First-principles data

compound  symmetry  theory  volume per atom [Å^3/atom]  expt.
Co<sub>2</sub>NiSi<sub>6</sub>  I4/mmm, no. 139  MACE-MPA-0 (machine-learned potential)  13.1  -
half-Heusler lanthanum platinum bismuthide  -  DFT-r2SCAN  27.8  -
Ta3B2Al  C2/m  DFT (LDA)  13.8  -
Ba2N  R-3m  MACE-MPA-0 (machine-learned potential)  35.9  volume = 35.03 Å³/atom (293 K, diffraction)
Cs<sub>4</sub>NF  C2/m, no. 12  DFT-PBE  45.4  -
brucite MgH<sub>2</sub>O<sub>2</sub>  P-3m1, no. 164  DFT (LDA)  7.6  volume = 8.20 Å³/atom (diffraction)
In<sub>3</sub>GaN<sub>4</sub>  Pm, no. 6  DFT-PBE  14.9  -
MnWO4  P2/c  MACE-MPA-0 (machine-learned potential)  12.4  volume = 11.53 Å³/atom (diffraction)
Ti<sub>2</sub>SiGe  Pmmm, no. 47  DFT-PBE  15.5  -
In<sub>4</sub>AlP<sub>3</sub>Sb<sub>2</sub>  R3m, no. 160  PET-MAD-S 1.6+D3(BJ) (machine-learned potential)  27.7  -
YIn3Al4O12  R3  DFT-PBEsol  10.8  -
K3RbNa4Te4  P-43m  SevenNet-0+D3(BJ) (machine-learned potential)  38.8  -